Simulation summary

GdKO<sub>16</sub>Sn<sub>12</sub>Sr<sub>2</sub> [P3, #143] by r2SCAN => theoretical density 5.74 g/cc, energy above the lowest-energy combination of other phases 89 meV per atom, E<sub>coh</sub> per atom 4.69 eV/atom
LaCo intermetallic [R-3m, #166] by r2SCAN => maximum on-site magnetic moment 1.73 μ_B, saturation magnetisation μ_0M_s 0.44 T, absolute DOS spin polarization at E<sub>F</sub> 25 %, energy of the lowest non-ferromagnetic order relative to the ferromagnetic state 23.7 meV per magnetic atom
Sc<sub>2</sub>ZrWRu<sub>4</sub> intermetallic [R-3m, #166], (01-15) slab by r2SCAN => surface formation energy 2.5 J/m2
Ba<sub>7</sub>Br<sub>2</sub>In<sub>4</sub>Sn<sub>6</sub>Zn<sub>2</sub> [R3m, #160] by r2SCAN+rVV10 => formation energy from the elements -0.9 eV/atom
hafnium lead carbide Hf<sub>2</sub>Pb<sub>2</sub>C [R-3m, #166] by vdW-DF-cx => theoretical density 12.75 g/cc, energy above the lowest-energy combination of other phases 98 meV per atom, density of states at the Fermi energy 0.50 per eV per atom
GaReO5 [I-4] by r2SCAN => surface energy weighted by Wulff facet area fractions 0.27 J/m2, surface area fraction of the dominant form on the equilibrium crystal shape 69 %, flatness of the Wulff construction 1.29, Wulff shape elongation 1, sphericity Ψ of the equilibrium particle shape 0.90, formation energy of a 5 nm nanoparticle -1.710 eV/atom
Ba6BiSc(BO3)6 [R-3] by r2SCAN+rVV10 => formation energy from the elements -3.0 eV/atom
scandium nickel boride ScNiB<sub>3</sub> [Cmcm, #63], (010) slab by r2SCAN => adsorption energy of the undissociated H<sub>2</sub>S molecule with the r²SCAN meta-GGA -0.81 eV
hafnium indium gallium nitride Hf<sub>3</sub>InGaN<sub>2</sub> [P2/m, #10] by r2SCAN => magnetic moment per atom 0.0 μ_B/atom
AlNSZn [Pca2<sub>1</sub>, #29] by HSE06 => computed E<sub>g</sub>^dir 3.99 eV
Sr3YScO6 [R-3c], (10-10) surface by r2SCAN => surface formation energy 1.2 J/m2
vanadium sulfide VS [P1, #1] by r2SCAN+rVV10 => mean atomic volume 16 Å³/atom [experiment: VS (P63/mmc): volume = 14.21 Å³/atom (diffraction)]
Ba2PdO3 [Immm] by r2SCAN+rVV10 => formation energy from the elements -2.3 eV/atom
Fe<sub>6</sub>NiO<sub>24</sub>RhSr<sub>8</sub> [P4/mmm, #123], neutral O vacancy defect by r2SCAN => change in net spin moment caused by a single vacancy 0.94 μ_B
RuCu [Fd-3m] by r2SCAN => maximum on-site magnetic moment 0.78 μ_B, saturation magnetisation μ_0M_s 0.38 T, absolute DOS spin polarization at E<sub>F</sub> 19 %, energy of the lowest non-ferromagnetic order relative to the ferromagnetic state 24 meV per magnetic atom
tin oxide SnO<sub>2</sub> [Pbcn, #60] by r2SCAN+rVV10 => shear modulus G 96 GPa, Young's modulus 247 GPa [experiment: SnO2 (P42/mnm): Young's modulus = 236 GPa (298 K); SnO2 (cassiterite (rutile structure), P42/mnm): shear modulus = 101.8 GPa (298 K, isotropic average)]
niobium tungsten boride NbWB [Fmmm, #69], (101) slab by r2SCAN => surface formation energy 3.3 J/m2
tungsten oxide WO<sub>3</sub> [P1, #1] by r2SCAN => formation energy from the elements -1.8 eV/atom [experiment: WO3 (α): formation enthalpy = -842.9 kJ/mol (298 K)]
O<sub>40</sub>PbSn<sub>4</sub>TcTi<sub>14</sub> [P-1, #2] by r2SCAN => shear modulus G 97 GPa, Young's modulus 250 GPa
Ba<sub>3</sub>Ge<sub>2</sub>Ni<sub>2</sub>S<sub>3</sub> [I4/mmm, #139] by r2SCAN+rVV10 => theoretical density 5.29 g/cc, energy above the lowest-energy combination of other phases 177 meV per atom, E<sub>coh</sub> per atom 4.79 eV/atom, density of states at the Fermi energy 0.31 per eV per atom
Mg<sub>2</sub>VRh<sub>4</sub>Al intermetallic [Fd-3m, #227] by r2SCAN => mean atomic volume 14 Å³/atom
Mn2Al3 [P4132] by r2SCAN => formation energy from the elements -0.2 eV/atom [experiment: Mn2Al3 (phase not stated): formation enthalpy = -15.3 kcal/mol, or -0.133 eV/atom (298 K)]
NbV9O10 [I41/a] by r2SCAN+U => formation energy from the elements -2.0 eV/atom
CuLiMgS<sub>4</sub>Si [I-4, #82] by HSE06 => computed E<sub>gap</sub> 3.7 eV